CuAlTe2 (I-42d), -3% biaxial strain in the (001) plane; PET-OMAD-S (machine-learned potential); mean atomic volume 26 Å³/atom
Sn3Cd2ZnV (C2/m, #12); SevenNet-l3i5 (machine-learned potential) (remark: not the ground state; doubtful: it relaxed to a cell whose proportions differ from the given one's by over 8%); mean atomic volume 23 Å³/atom
HgZnSeTe (Pmn21), +0.5% uniaxial strain along [100]; Stillinger-Weber (force field); mean atomic volume 28 Å³/atom
MoHf4Si3 (I4/mcm, #140), (110) biaxial strain, ε = -0.8%; r2SCAN meta-GGA; mean atomic volume 17 Å³/atom
Cd2BaLi2Ge2 (R-3m, #166), +2% axial strain in the [1-100] direction; r2SCAN meta-GGA; mean atomic volume 23 Å³/atom
Cu2BaO2 (I4_1/amd, #141), (110) biaxial strain, ε = +3%; PET-OMAD-S (machine-learned potential); mean atomic volume 16 Å³/atom; vs lab value: unstrained Cu2BaO2 (I41/amd): volume = 16.48 Å³/atom (diffraction)
Cs2PbTe2 (Ibam), -2.4% biaxial strain in the (001) plane; r2SCAN meta-GGA; mean atomic volume 50 Å³/atom
Pb2SnO4 (I4/mmm), at 12 GPa; HSE06 hybrid DFT; mean atomic volume 14 Å³/atom